Computed values

ordered Hg0.75Zn0.25Se0.25Te0.75 in Pmm2; LDA; calculated bandgap: 0.00 eV
CsRb3Sb2F10 in Amm2; HSE06; calculated bandgap: 6.08 eV
NbP2Ti in P-3m1; GGA-PBEsol; calculated bandgap: 0.00 eV
HfMgPtZn in F-43m, 10 GPa; GGA-PBEsol; calculated bandgap: 0.00 eV
InPd2Zr in Fm-3m; HSE12; calculated bandgap: 0.00 eV; vs observed: band gap 0 eV (Heusler, a metal, no gap)
wolframite-type MgWO4 in P2/c, +2.25% shear strain between [100] and [010]; HSE06; calculated bandgap: 4.87 eV; vs observed: unstrained MgWO4 (wolframite, monoclinic, P2/c): band gap 4.06 eV
BaCu2HfS4 in I222; GGA-PBEsol; calculated bandgap: 1.18 eV
Ba4TeO3 in Pm-3m; HSE06; calculated bandgap: 2.73 eV
L12 Pt3V, uniaxially strained by +3% along [001]; r2SCAN+rVV10; calculated bandgap: 0.00 eV
BaMgPd2Zn2 in P-3m1, (11-20) plane strained biaxially by +1%; HSE06; calculated bandgap: 0.00 eV
BeSb4Si2Zn in I-4; LC-ωPBE; calculated bandgap: 5.08 eV
Ga7As4Sb3 in R3m, at 8 GPa; BEEF-vdW; calculated bandgap: 0.00 eV
IrPS in P213; HSE06; calculated bandgap: 2.86 eV
S in P3_221, uniaxially strained by +1.5% along [0001]; rVV10 (remark: doubtful: it relaxed to a cell whose proportions differ from the given one's by over 8%); calculated bandgap: 1.60 eV; vs observed: unstrained S (native sulfur, Fddd): band gap 2.6 eV (approximate)
Al4GaNP4 in P1; LMBJ; calculated bandgap: 2.32 eV
Pd3W in P6_3/mmc, fixed WRh3 cell; HSE06; calculated bandgap: 0.00 eV
PtSi2SrZn in F222; LDA; calculated bandgap: 0.00 eV
Li4AgBr5 in R3m; vdW-DF-C09; calculated bandgap: 2.63 eV
LuRbTe2 in R-3m; HSE06; calculated bandgap: 2.09 eV
In2O6SnZn in R3, uniaxially strained by +1.2% along [0001]; r2SCAN0; calculated bandgap: 4.07 eV
SSeSn6Te4 in P3m1; HISS; calculated bandgap: 0.43 eV
Pt3SSe4Te in P3m1; HSEsol; calculated bandgap: 0.00 eV
ordered LiNaS0.5Te0.5 in P4mm; DD-RSH-CAM; calculated bandgap: 2.44 eV
ordered Mg0.4Cd0.6Te in I-4m2, +2.4% uniaxial deformation along [100], cell otherwise fixed; HSE06; calculated bandgap: 1.99 eV; vs observed: Mg0.4Cd0.6Te (alloy, F-43m): band gap 2.35 eV (film, 5 K)
GeO5Y2 in Cmc2_1, (001)-plane biaxial strain: +2%, cell clamped out of plane; HSE06; calculated bandgap: 3.94 eV
Li5Cu3 in P4/mmm, on the lattice of Au5Cu3; HSE06; calculated bandgap: 0.00 eV
Cd4PdSr in F-43m; HSE06; calculated bandgap: 0.00 eV
pyrite-type N2Si, (001)-plane biaxial strain: +2.4%, cell clamped out of plane; PBE0; calculated bandgap: 7.12 eV
BaSrAl4S4Se4 in C222, at 2 GPa; HSE06; calculated bandgap: 4.41 eV
KTe2Tl in I4/mcm; HISS; calculated bandgap: 1.05 eV
W2Si3C5 in R3m; rev-vdW-DF2; calculated bandgap: 0.00 eV
AgHg2InSeTe3 in Cm; HSE06; calculated bandgap: 0.42 eV